LuMoO4 (lutetium molybdenum oxide) [P2/c, No. 13] was studied in r²SCAN, where its volume equals 11.7 Å³ per atom.
Within r2SCAN+rVV10, ZnAs2 (zinc arsenide) [I4122, No. 98] is found to have an energy of formation of -0.13 eV per atom. Experimentally, ZnAs2 (P21/c) has a formation enthalpy of -7.6 kcal/mol (298 K).
Within r2SCAN+rVV10, shandite-type Ni3Sn2S2 [R-3m] is found to have a volume of 16.0 Å³ per atom. Measurements on Ni3Sn2S2 (R-3m) find a volume of 16.25 Å³/atom (diffraction).
CaTeO3 [P21] was studied in HSE06, with r2SCAN's spin-orbit correction, where its computed band gap in the photodiode equals 4.41 eV.